According to r2SCAN+D3(BJ), ordered Hf₀.₇₅Ti₀.₂₅S₀.₅Se₁.₅ in P3m1 (remark: doubtful) has a CBM effective mass of 0.36 m₀. According to HSE06+D3(BJ), 18R-SnSe2 in R-3m has a theoretical band gap of 1.30 eV. When SnSe2 (1T layered hexagonal (trigonal), P-3m1) is measured, the band gap is 1.21 eV (77.6 K, scanning tunneling spectroscopy). According to vdW-DF3-opt1, tetragonal tungsten trioxide in P4/ncc has a CBM effective mass of 0.28 m₀. Experimentally, WO3 (P21/c) has an electron mass of 0.9 m_e (298 K, approximate value). At the DFT (LDA) level, AgCo₄Ni in P6̄m2 (remark: doubtful: it includes the strain energy of another functional's geometry) shows a formation enthalpy of 0.21 eV/atom. According to PBEsol+DMFT, CrFe₂Ni₅ in I4/mmm (biaxially strained by -2% in the (001) plane) has a max. long-lived d moment (PM state) of 1.869 μB and a largest instantaneous d-shell moment m_inst of 2.406 μB. According to B3LYP, AgF₆KPt in P312 has a theoretical band gap of 4.37 eV. According to hybrid DFT (HSE06), Ga₂TaZr₃ in P3̄m1 (keeping the Zr₃TaSn₂ lattice) has a theoretical band gap of 0.00 eV. According to DFT (PBEsol), BeSiTe₄Tl₂ in Fmm2 has a formation enthalpy of -0.19 eV/atom. At the DFT (LDA) level, CuRhSn₃ in I4mm (remark: doubtful: it includes the strain energy of another functional's geometry) shows a formation enthalpy of -0.04 eV/atom. At the DFT (r2SCAN) level, Ge₄Si₃ in C2/m (under an applied pressure of 1 GPa) shows a directional harmonic mean hole mass ⟨1/mh*⟩⁻¹ of 0.151 m₀. At the DFT (PBEsol) level, AgNi2IO6 in R3 (+2% biaxial strain in the (0001) plane) (remark: not the ground state) shows a theoretical band gap of 0.00 eV. At the PET-OMat-S (machine-learned potential) level, MgMnNb₆ in Pm3̄ (keeping the Nb₆MnAl lattice) shows a polycrystalline longitudinal elastic wave velocity vl of 5.294 km s⁻¹, a transverse acoustic velocity vT in polycrystalline form of 2.164 km s⁻¹ and a Debye temperature from elastic wave velocities of 283.1 K. At the DFT (r2SCAN) level, Cu₃Pd₃V₂ in Fmmm shows a volume per atom of 13.7 Å3/atom. At the WC level, AuSi2 in Pbca (+3% shear strain between [100] and [001]) shows a theoretical band gap of 0.00 eV. At the DFT (r2SCAN) level, Na3BrI2 in Imm2 shows a formation enthalpy of -1.61 eV/atom. At the DFT (PBEsol) level, cobalt distannide (CoSn₂) in I4/mcm (+1% axial strain in the [100] direction) shows a volume per atom of 17.8 Å3/atom. As measured, unstrained CoSn2 (I4/mcm) has a volume of 18.42 Å³/atom (diffraction). According to SevenNet-0 (machine-learned potential), Fe5Pt3 in C2/m (remark: without LO-TO splitting) has a highest phonon wavenumber at q = 0 (without LO–TO splitting) of 202 cm^-1. According to DFT (r2SCAN), C₂Hf₂NTa in Imm2 has an electronic density of states near the Fermi level (within about 0.2 eV) of 0.257 states/eV per atom. At the optB88-vdW level, ordered MnRu₂Si₀.₅Ge₀.₅ in P4/mmm (keeping the Mn₂Co₄SiGe lattice) shows an electronic density of states near the Fermi level (within about 0.2 eV) of 0.536 states/eV per atom, a spin polarization near the Fermi level of 77.96 % and a largest atomic spin magnetic moment of 2.694 μB. According to MN15-L, CoAlSn in I4mm has an electronic density of states near the Fermi level (within about 0.2 eV) of 0.405 states/eV per atom and an average Fermi velocity of 5.526 10⁵ m/s. According to hybrid DFT (HSE06), Cd3ZnSSe3 in P3m1 (+1.5% uniaxial strain along [1-100]) has a length of lattice vector a of 4.250 Å, a c of 13.86 Å, a density ρ of 5.200 g/cc, a mean nearest-neighbor separation of 2.562 Å, a minimum first-shell coordination distance d_min of Cd of 2.548 Å and a longest Cd bond length in the first coordination shell of 2.650 Å. At the MACE-MPA-0 (machine-learned potential) level, Al₃Ga₃N₇Sc in Cm (-4.5% axial strain in the [010] direction) shows a volume per atom of 11.3 Å3/atom. At the DFT (r2SCAN) level, Au₉InSn₂ in P6̄m2 shows a length of lattice vector a of 3.594 Å, a density ρ of 14.13 g/cc, a mean nearest-neighbor separation of 2.781 Å, a minimum first-shell coordination distance d_min of Sn of 2.802 Å and a longest Sn bond length in the first coordination shell of 2.805 Å. According to hybrid DFT (HSE06), ordered Ga₀.₁₂₅Al₀.₈₇₅P₀.₂₅As₀.₇₅ in Pm has a theoretical smallest valence-to-conduction band gap at the same k-point of 2.106 eV and a directional harmonic mean hole mass ⟨1/mh*⟩⁻¹ of 0.268 m₀. At the DFT (PBEsol) level, ordered MgSe₀.₈Te₀.₂ in I4/m shows a formation enthalpy of -1.16 eV/atom. According to PET-MAD-S 1.6 (machine-learned potential), K3LuH2F4 in C2/m has a bulk modulus B of 28 GPa. At the rVV10 level, C10H18Br2N4S2Sn in P-1 (at 3 GPa) shows a volume per atom of 9.7 Å3/atom. Experimentally, C10H18Br2N4S2Sn (P-1) at ambient pressure has a volume of 11.75 Å³/atom (293 K, diffraction). At the WC level, Co₄Pt₃Ti in I4/mmm (under an applied pressure of 9 GPa) shows a magnetic moment per atom of 0.64 Bohr magnetons per atom. According to rev-vdW-DF2, MoPt₃ in Pm3̄m has a magnetic moment per atom of 0.44 Bohr magnetons per atom. At the optB86b-vdW level, C₈H₆O₄S₂W in P1̄ (under an applied pressure of 1 GPa) shows a CBM effective mass of 2.99 m₀. At the hybrid DFT (HSE06) level, BeMgO₄Zn₂ in I4̄2m shows a CBM effective mass of 0.33 m₀. At the r2SCAN+SOC level, GaSiSnY in P4/mmm shows a volume per atom of 21.1 Å3/atom.